Computed values

Compound	Symmetry	System	Theory	Remark	Result	measured
tetragonal PbTiO3	-	under biaxial strain of -1.5% in the (100) plane	DFT-PBEsol	-	mean atomic volume 12 Å³/atom	unstrained PbTiO3 (P4mm): volume = 12.68 Å³/atom (298 K, diffraction)
MgZn5O6	R3	under biaxial strain of -2% in the (0001) plane	DFT-PBE	-	harmonic average of the effective mass of holes over crystal directions 0.596 m_e; energy relative to the unstrained structure 6.747 meV/atom; mean biaxial stress (tension positive) -4.290 GPa	-
HfC	P63mc	initial symmetry P63mc, configuration 1	DFT-PBE	-	ΔE_f -0.5 eV/atom	HfC (fcc, Fm-3m): formation enthalpy = -209.7 kJ/mol
SrAg4AsSb	R3m	uniaxial strain ∥ [0001]: -0.8%	r2SCAN+rVV10	-	D(E) averaged from about 0.2 eV below to about 0.2 eV above E_F 0.127 states/eV per atom	-
ScInSi2O7	C2	at 6 GPa	optB88-vdW	-	harmonic average of the effective mass of holes over crystal directions 2.181 m_e	-
L12 AuPd3	Pm-3m	-	revPBE	-	mean atomic volume 16 Å³/atom	-
Hf3TiN4	Pmm2	-	vdW-DF	-	calculated band-gap energy 0.0 eV	-
Ge2MoCrTe6	-	2D form, in-plane uniaxial ε = +2%, ⊥ shortest lattice translation, other dimensions kept constant	DFT-PBE	-	IP 5.1 eV	-
Mn4GaAlB4	C2/m	under biaxial strain of +1.5% in the (010) plane	DFT-PBEsol	-	D(E) averaged from about 0.2 eV below to about 0.2 eV above E_F 0.592 states/eV per atom; spin polarization near the Fermi level 21.33 %; largest on-site spin moment 0.502 μ_B	-
HfWO4	Pc	+0.8% biaxial strain in the (010) plane	PET-MAD-S 1.6 (machine-learned potential)	-	mean atomic volume 11 Å³/atom	-
BaAl2HfO6	R32	-	DFT (r2SCAN)	doubtful: it includes the strain energy of another functional's geometry	ΔE_f -3.2 eV/atom	-
sulvanite Cu3NbS4	P-43m	-1% uniaxial strain along [001]	DFT (r2SCAN)	-	calculated smallest direct gap 2.244 eV	-
VWSSe3	P3m1	under biaxial strain of +3% in the (0001) plane	PBE+D3(BJ)	-	mean atomic volume 20 Å³/atom	-
NaNb4O5F	P4/mmm	under biaxial strain of +2% in the (001) plane	SCAN	-	D(E) averaged from about 0.4 eV below to about 0.4 eV above E_F 0.206 states/eV per atom	-
FeZnSSe	Cm	under biaxial strain of +0.8% in the (001) plane	DFT-PBE	doubtful	D(E) averaged from about 0.4 eV below to about 0.4 eV above E_F 0.688 states/eV per atom	-
MnCr2O4	F-43m	-	hybrid DFT (HSE06)	-	magnetization M 0.9 μ_B/atom	MnCr2O4 (spinel, Fd-3m): saturation moment per atom = 0.171 μB (4 K)
Ru5Pt3Ni2	P2/m	with the lattice vectors of Fe5Pt3Ni2	DFT (LDA)	-	average nearest-neighbour interatomic distance 2.474 Å; mean distance between the ruthenium site and the 12 closest atoms 2.577 Å	-
CrCTe	Pmn21	-2% biaxial strain in the (010) plane	DFT-PBE	-	cell length a 3.326 Å; unit-cell parameter b 4.813 Å; c 5.673 Å; theoretical density 7.008 g/cc; average nearest-neighbour interatomic distance 2.065 Å; d_min(C–first shell) 2.012 Å	-
In2NP	P3m1	uniaxial strain ∥ [1-100]: +1.6%	MACE-MPA-0 (machine-learned potential)	-	energy relative to the unstrained structure 1.428 meV/atom; applied uniaxial stress (σ > 0 for tension) 1.399 GPa	-
MgZnSSe	P3m1	at 1.5 GPa	PBEsol+U	-	harmonic average of the effective mass of holes over crystal directions 0.457 m_e	-
Ba2Fe2OS2F2	I4/mmm	-3.6% uniaxial strain along [001]	DFT-PBEsol	-	mean atomic volume 17 Å³/atom	unstrained Ba2Fe2OS2F2 (I4/mmm): volume = 18.03 Å³/atom (diffraction)
TiNbGe2Si2	C2	-	DFT-PBEsol	-	D(E) averaged from about 0.2 eV below to about 0.2 eV above E_F 0.274 states/eV per atom	-
GaAlO3	Cm	under biaxial strain of -4.5% in the (001) plane	DFT-PBEsol	-	energy relative to the unstrained structure 40.09 meV/atom; mean biaxial stress (tension positive) -12.02 GPa	-
Li2PdH4	I4/mmm	under biaxial strain of -3% in the (001) plane	DFT (r2SCAN)	-	mean atomic volume 9 Å³/atom	-